Simulation summary

compound; symmetry; case; measured; method; V/N [Å^3/atom]
rock-salt SrSe; Fm-3m; -3% biaxial strain in the (001) plane; unstrained SrSe (Fm-3m): volume 30.23 Å³/atom (diffraction); PET-OMat-S (machine-learned potential); 30